First-principles data

Calculations on Y$_{2}$InGaN$_{4}$ in Amm2 with PET-MAD-S 1.6 (machine-learned potential) yield a formation energy of -0.9 eV per atom. With DFT-LDA, we obtain for LaNiGa$_{5}$ in P4/mmm a formation energy of -0.5 eV per atom. With DFT (PBEsol), we obtain for HfAgGe in P$\bar{6}$m2 a formation energy of -0.3 eV per atom. Calculations on Cs2LiOCl in P4/mmm with MS0 yield a formation energy of -1.7 eV per atom. Calculations on Sr$_{2}$ZrTiO$_{6}$ in C2/m with SCAN+rVV10 (remark: doubtful: it includes the strain energy of another functional's geometry) yield a formation energy of -3.6 eV per atom. Calculations on Al3Ga2As5 in Imm2 with PBEsol+D3(BJ) yield a formation energy of -0.3 eV per atom. With DFT (r2SCAN), we obtain for Mg$_{2}$AlGa$_{3}$O$_{8}$ in Cm a formation energy of -2.5 eV per atom. With r2SCAN+rVV10, we obtain for ScYTa$_{2}$O$_{8}$ in P2 a formation energy of -3.6 eV per atom. With DFT-LDA, we obtain for beta-Nb2N in P-31m (remark: doubtful: it includes the strain energy of another functional's geometry) a formation energy of -1.4 eV per atom. When Nb2N (P-31m) is measured, the formation enthalpy is -255.6 kJ/mol (298.15 K, combustion bomb calorimetry). With hybrid DFT (HSE06), we obtain for BeCdSe$_{2}$ in Pmc2$_{1}$ (remark: doubtful: it includes the strain energy of another functional's geometry) a formation energy of -0.8 eV per atom. With hybrid DFT (HSE06), we obtain for Mo$_{2}$GeSi$_{3}$ in P4mm a formation energy of -0.4 eV per atom. With r2SCAN+D4, we obtain for Sr$_{4}$CdS$_{5}$ in I4/mmm (remark: doubtful: it includes the strain energy of another functional's geometry) a formation energy of -2.1 eV per atom. Calculations on OsC$_{4}$O$_{4}$ in Ibam with rVV10 yield a formation energy of -0.8 eV per atom. Calculations on AlBiO$_{4}$ in P3$_{1}$21 with DFT (PBEsol) yield a formation energy of -1.5 eV per atom. With r2SCAN+D3(BJ)-ATM, we obtain for TlInSe$_{2}$O$_{6}$F$_{2}$ in Pm a formation energy of -1.3 eV per atom. Calculations on Ni$_{2}$CuAl in Fm$\bar{3}$m with MACE-MPA-0 (machine-learned potential) yield a formation energy of -0.4 eV per atom. As measured, Ni2CuAl (alloy, Pm-3m) has a formation enthalpy of -155.6 kJ/mol (high-temperature direct reaction calorimetry). Calculations on Ag2LiAsTe2Se2 in C2 with optB88-vdW (remark: doubtful: it includes the strain energy of another functional's geometry) yield a formation energy of -0.2 eV per atom. With PET-OMat-S (machine-learned potential), we obtain for CaSn$_{2}$ in P$\bar{3}$m1 a formation energy of -0.4 eV per atom. With DFT (PBEsol), we obtain for Ra4S3O in C2/m a formation energy of -2.0 eV per atom. With mBEEF, we obtain for HfTa$_{2}$Nb$_{2}$ in C2/m a formation energy of 0.0 eV per atom. With DFT (r2SCAN), we obtain for Pb5SSe3Te in R3m a formation energy of -0.6 eV per atom. With DFT (PBEsol), we obtain for Ca$_{6}$Mg$_{3}$AgAu$_{2}$ in Cmmm a formation energy of -0.3 eV per atom. With r2SCAN+D3(BJ)-ATM, we obtain for K$_{2}$HfCl$_{4}$Br$_{2}$ in I4/m a formation energy of -2.2 eV per atom. With DFT (PBEsol), we obtain for V$_{2}$RhC in P6$_{3}$/mmc a formation energy of -0.5 eV per atom. With DFT (r2SCAN), we obtain for Rh2CuAl2 in P3m1 a formation energy of -0.5 eV per atom. With DFT (r2SCAN), we obtain for SrCdH$_{2}$O$_{2}$F$_{2}$ in Pm a formation energy of -2.2 eV per atom. Calculations on Ag$_{5}$SnSb in P4/mmm with DFT (r2SCAN) yield a formation energy of 0.1 eV per atom. Calculations on ScZrRu2 in Fm-3m with DFT (r2SCAN) yield a formation energy of -0.7 eV per atom. With vdW-DF-cx, we obtain for NbNi$_{2}$Zn in P4/mmm a formation energy of -0.3 eV per atom. Calculations on In$_{2}$AlNP$_{2}$ in P3m1 with DFT (r2SCAN) yield a formation energy of -0.4 eV per atom. Calculations on Ba$_{3}$Sc$_{3}$Ge$_{2}$SbO$_{14}$ in P321 with DFT (PBEsol) yield a formation energy of -2.7 eV per atom. Calculations on BaSr$_{2}$LaO$_{4}$ in Cm with hybrid DFT (HSE06) yield a formation energy of -2.7 eV per atom.